According to DFT (r2SCAN), Ti6TlSb in Pm-3 has an atomic volume of 18.3 Å^3/atom.

At the DFT-PBE level, La5Pt2Te in I4/mcm shows an atomic volume of 30.2 Å^3/atom.

At the DFT-PBE level, LaAs in Cmcm shows an atomic volume of 28.2 Å^3/atom. As measured, LaAs (Fm-3m) has a volume of 29.09 Å³/atom (diffraction).

According to DFT (r2SCAN), CsCaAlF6 in F-43m has an atomic volume of 15.9 Å^3/atom.

According to DFT (r2SCAN), LiNiGaF6 in P42nm has an atomic volume of 10.5 Å^3/atom.

According to r2SCAN+U+rVV10, RbVF3 in Pm-3m has an atomic volume of 14.5 Å^3/atom. Measurements on RbVF3 (Pm-3m) find a volume of 14.63 Å³/atom (diffraction).

According to hybrid DFT (HSE06), thallium(I) orthoborate in P63/m has an atomic volume of 20.7 Å^3/atom. Experiment gives it a volume of 20.09 Å³/atom (diffraction).

At the r2SCAN+rVV10 level, PbCdCl4 in I41/amd shows an atomic volume of 25.3 Å^3/atom.

At the DFT (r2SCAN) level, Cs3Fe4(PO4)4 in Pm shows an atomic volume of 17.7 Å^3/atom.

At the DFT-PBE level, LiB7 in Cmmm shows an atomic volume of 8.1 Å^3/atom.

At the HSEsol level, TlAlSe2 in I-4m2 shows an atomic volume of 25.4 Å^3/atom.

According to DFT (r2SCAN), Ir3HgB2 in P6/mmm has an atomic volume of 13.2 Å^3/atom.

According to DFT (r2SCAN), Zr15O2 in P-3 has an atomic volume of 21.0 Å^3/atom.

According to DFT (r2SCAN), BaPoO3 in R-3c has an atomic volume of 17.0 Å^3/atom.

According to DFT (r2SCAN), ordered Na0.5Li0.5AuSi in Imm2 has an atomic volume of 17.9 Å^3/atom.

According to DFT-PBE, ErSeI in Pmmn has an atomic volume of 40.0 Å^3/atom.